Simulation summary

At the r²SCAN+U level, KMn₅O₁₀ (space group P1̄, #2) shows a computed band gap of 0.77 eV.

At the r²SCAN+rVV10 level, HfTaNbO₇ (space group P1, #1) shows a volume of 10.1 Å³/atom.

At the HSE06 level, FeTe (space group Cmme, #67) shows a computed band gap of 1.11 eV.

According to PBE, Pa₂IrSb₄ (space group P4̄m2, #115) has a volume of 25.5 Å³/atom.

At the r²SCAN+rVV10 level, TlLaSe2 (space group R-3m) shows a volume of 31.7 Å³/atom.

At the rev-vdW-DF2 level, Pb₂TeBr₂ (space group R3̄m, #166) shows a net moment of 0.00 μB/atom.

According to r²SCAN+U, Ac₂CoMnO₆ (space group Fm3̄m, #225) has a largest atomic moment of 2.78 μB, a magnetisation of 0.57 T and a lead of parallel spins over the best other order of 25 meV per magnetic atom.

According to PBE, LuTaO₄ (space group I4₁/amd, #141) has a density of 8.04 g/cm³, an energy above competing phases of 114 meV/atom and a cohesive energy of 7.23 eV/atom. When LuTaO4 (phase not stated) is measured, the density is 9.75 g/cm³.

At the r²SCAN level, LiCa (space group Pm-3m) shows an energy of formation of 0.00 eV/atom.

At the r²SCAN+U level, CuMg₄Ni₂O₈ (space group P1̄, #2) shows a density of 4.65 g/cm³ and an energy above competing phases of 37 meV/atom.

According to r²SCAN, GdRhBi (space group P6₃mc, #186) has a volume of 23.3 Å³/atom.

According to PBE, GdMoO₄Cl (space group C2/m, #12) has a volume of 18.3 Å³/atom.

At the r²SCAN level, L10 CoNi (space group P4/mmm) shows an energy of formation of -0.01 eV/atom.

According to r²SCAN+U, Cs2CrO3 (space group Cmcm) has a density of 4.52 g/cm³ and an energy above competing phases of 47 meV/atom.

According to r²SCAN+U, Tl2NiMnO6 (space group R-3) has a net moment of 0.50 μB/atom.

According to r²SCAN, ScMn₃Co₈Si₄ (space group Pm3̄m, #221) has a net moment of 1.00 μB/atom.

At the HSE06 level, Lu2MgTiO6 (space group C2/m) shows a computed band gap of 2.93 eV.

According to r²SCAN, Ni₂B (space group I4/mcm, #140) has a shear modulus of 113.6 GPa and a Young's modulus of 300 GPa.

According to r²SCAN, NaHP₂O₆ (space group Cc, #9) (remark: without LO-TO splitting) has a top optical phonon of 1620 cm-1.

At the r²SCAN+U level, Ni₃TeO₆ (space group C2, #5) shows a largest atomic moment of 1.69 μB, a magnetisation of 0.00 T and a lead of parallel spins over the best other order of -31 meV per magnetic atom. Experiment gives Ni3TeO6 (R3) an ordered moment of 2.03 μB (for Ni, neutron powder diffraction).

According to PBE, ZrGeTe (space group P4/nmm, #129) has a density of 7.32 g/cm³, an energy above competing phases of -41 meV/atom, a cohesive energy of 4.91 eV/atom and a states at Fermi level of 0.21 per eV per atom. Experimentally, it has a density of 7.51 g/cm³ (tetragonal, directly measured, not X-ray).

At the r²SCAN+U level, orthorhombic GdMnO₃ shows a largest atomic moment of 6.85 μB, a magnetisation of 0.60 T and a lead of parallel spins over the best other order of -11 meV per magnetic atom.

According to HSE06, Sr₂La₂N₃Cl (space group R3̄m, #166) (no spin) has an energy of formation of -1.41 eV/atom.

At the optB86b-vdW level, BaPdZrSe₃ (space group Cmcm, #63) shows a density of 6.66 g/cm³ and an energy above competing phases of 38 meV/atom.

According to a learned potential, which relaxed it where DFT didn't, Lu5IrTl4 (space group P4/mcc) has a volume, as a learned potential alone relaxes it of 24.99 Å³ per atom, a formation energy, as a learned potential alone relaxes it of -0.469 eV per atom and an energy above rivals, as a learned potential alone relaxes it of 66 meV per atom.

According to r²SCAN, USi2B2 (space group C2/m) has a density of 7.98 g/cm³, a cohesive energy of 5.69 eV/atom and a states at Fermi level of 0.37 per eV per atom.

According to r²SCAN+rVV10, MnNb₂TeS₃ (space group Pc, #7) has a volume of 19.5 Å³/atom.

At the HSE06 level, LiThFeH₅ (space group C222₁, #20) shows a computed band gap of 1.21 eV.

At the HSE06+D3 level, Lu2Bi2O5Se (space group I-4m2) shows a net moment of 0.00 μB/atom.

According to PBE, K₂HgO₂ (space group I4/mmm, #139) has a density of 4.59 g/cm³, an energy above competing phases of -248 meV/atom and a cohesive energy of 2.72 eV/atom.

At the r²SCAN+U level, KCoO₂ (space group I4̄2d, #122) shows a lead of the best altermagnetic order over the best other of 62.0 meV per magnetic atom, a mean altermagnetic splitting of 0.012 eV and a largest altermagnetic splitting of 0.14 eV.

At the PBE level, Re2Os5B4 (space group R3m) shows a volume of 11.6 Å³/atom.